Simulation summary

Crystal & Symmetry & System & lab value & Method & Result \\
\hline
Ge1 Si5 & Pmm2, no. 25 & boron-for-silicon substitution (site 1 of 7), substituted fraction x = 1/40 & - & r²SCAN & cell length a 3.840 Å; b 11.57 Å; lattice constant c 5.445 Å; avg. dopant–NN distance (4 neighbors) 2.091 Å; per-atom volume change ΔV/V_0 -1.852 % \\
O6 Po1 Pt1 Sr1 & P312, no. 149 & - & - & r²SCAN & cell length a 5.384 Å; lattice constant c 5.378 Å \\
Nb3 S4 & P6₃/m, no. 176 & iron-for-niobium substitution, substituted fraction x = 1/12 & - & r²SCAN & cell length a 9.631 Å; lattice constant c 3.398 Å; avg. dopant–NN distance (8 neighbors) 2.601 Å; per-atom volume change ΔV/V_0 0.057 % \\
Hf2GaC & R3m & Sn substituting for Ga, 1 in 7 & - & r²SCAN & cell length a 3.273 Å; lattice constant c 21.25 Å; avg. dopant–NN distance (13 neighbors) 3.201 Å; per-atom volume change ΔV/V_0 1.022 % \\
Ag2 Cd1 P2 S6 & C2/c, no. 15 & - & - & HSE06+D3 & cell length a 6.415 Å; b 11.09 Å; lattice constant c 13.66 Å; density 4.027 g/cm³; mean nearest-neighbour (NN) spacing 2.163 Å; angle between the a and c axes of the conventional cell 98.57 ° \\
BaPdSbO6 & P312 & - & - & r²SCAN & cell length a 5.254 Å; lattice constant c 5.840 Å \\
Ca2 In1 Ni4 Sb3 & C222, no. 21 & lanthanum-for-calcium substitution, substituted fraction x = 1/6 & - & r²SCAN & cell length a 6.168 Å; b 6.170 Å; lattice constant c 10.29 Å; avg. dopant–NN distance (16 neighbors) 3.358 Å; per-atom volume change ΔV/V_0 0.592 % \\
Cd5 O6 Zn1 & C2/m, no. 12 & arsenic-for-oxygen substitution (site 1 of 2), substituted fraction x = 1/18 & - & r²SCAN & cell length a 5.766 Å; b 10.02 Å; lattice constant c 5.728 Å; avg. dopant–NN distance (6 neighbors) 2.540 Å; per-atom volume change ΔV/V_0 4.614 % \\
Ge2Si2C & Imm2 & - & - & r²SCAN & cell length a 3.609 Å; b 3.628 Å; lattice constant c 25.92 Å \\
As1 Ca1 Ni4 P2 & P4/mmm, no. 123 & sulfur-for-phosphorus substitution, substituted fraction x = 1/8 & - & r²SCAN & cell length a 3.888 Å; lattice constant c 7.381 Å; avg. dopant–NN distance (5 neighbors) 2.407 Å; per-atom volume change ΔV/V_0 1.209 % \\
Ge2 La1 Pt1 & Cmcm, no. 63 & - & a = 4.377, b = 17.186, c = 4.394 Å (X-ray diffraction, on the paper's own axes) & r²SCAN & cell length a 4.429 Å; b 17.26 Å; lattice constant c 4.436 Å; density 9.389 g/cm³; mean nearest-neighbour (NN) spacing 2.692 Å; average distance from Ge to its 3 nearest neighbors 2.525 Å \\
bismuth tantalate & P1̄, no. 2 & niobium-for-bismuth substitution (site 1 of 2), substituted fraction x = 1/4 & - & HSE06 & cell length a 5.435 Å; b 7.737 Å; lattice constant c 7.629 Å; avg. dopant–NN distance (7 neighbors) 2.299 Å; per-atom volume change ΔV/V_0 -4.212 % \\
Mg2 Si1 Te4 & I4̄2m, no. 121 & gallium-for-silicon substitution, substituted fraction x = 1/8 & - & r²SCAN & cell length a 6.605 Å; lattice constant c 11.16 Å; avg. dopant–NN distance (4 neighbors) 2.615 Å; per-atom volume change ΔV/V_0 0.116 % \\
As1 Au1 K2 S4 & P2₁/m, no. 11 & - & - & r²SCAN & cell length a 6.610 Å; b 6.934 Å; lattice constant c 9.566 Å \\
Cd7ZnO8 & P4/mmm & Sb substituting for Cd (site 3 of 4), 1 in 14 & - & r²SCAN & cell length a 4.714 Å; lattice constant c 9.412 Å; avg. dopant–NN distance (6 neighbors) 2.304 Å; per-atom volume change ΔV/V_0 1.987 % \\
Au2 Ge4 Mg3 & C2/m, no. 12 & - & - & GGA-PBEsol & cell length a 10.91 Å; b 4.188 Å; lattice constant c 8.504 Å; density 7.383 g/cm³; mean nearest-neighbour (NN) spacing 2.646 Å; angle between the a and c axes of the conventional cell 118.8 ° \\
As1 Sc2 Se1 & P6₃/mmc, no. 194 & - & - & r²SCAN & cell length a 3.843 Å; lattice constant c 12.90 Å \\
Mg1 Rh2 Ta1 & P4/mmm, no. 123 & - & - & GGA-PBEsol & cell length a 3.035 Å; lattice constant c 6.658 Å \\
La6 Pd1 Rh4 & I4̄2m, no. 121 & nickel-for-palladium substitution, substituted fraction x = 1/4 & - & r²SCAN & cell length a 5.790 Å; lattice constant c 16.72 Å; avg. dopant–NN distance (8 neighbors) 2.791 Å; per-atom volume change ΔV/V_0 -0.504 % \\
Cu1 Ir3 La2 P4 & C222, no. 21 & silver-for-iridium substitution (4-fold site), substituted fraction x = 1/9 & - & r²SCAN & cell length a 6.039 Å; b 6.028 Å; lattice constant c 9.518 Å; avg. dopant–NN distance (4 neighbors) 2.635 Å; per-atom volume change ΔV/V_0 1.464 % \\
Co3 Pd2 Pt1 & P3m1, no. 156 & zinc-for-palladium substitution (site 1 of 2), Zn doping level: 12.5% & - & r²SCAN & cell length a 2.659 Å; lattice constant c 12.83 Å; avg. dopant–NN distance (12 neighbors) 2.690 Å; per-atom volume change ΔV/V_0 -0.666 % \\
Co1 Sb2 Y1 & P4/nmm, no. 129 & - & - & r²SCAN & cell length a 4.334 Å; lattice constant c 9.476 Å; density 7.301 g/cm³; mean nearest-neighbour (NN) spacing 2.810 Å; min. internuclear distance 2.530 Å \\
Mo1 Rh4 & C2/m, no. 12 & tungsten-for-molybdenum substitution, substituted fraction x = 1/6 & - & r²SCAN & cell length a 8.547 Å; b 3.838 Å; lattice constant c 6.044 Å; avg. dopant–NN distance (12 neighbors) 2.697 Å; per-atom volume change ΔV/V_0 0.059 % \\
Mo1 Nb2 V1 & Fm3̄m, no. 225 & - & - & r²SCAN & cell length a 6.375 Å \\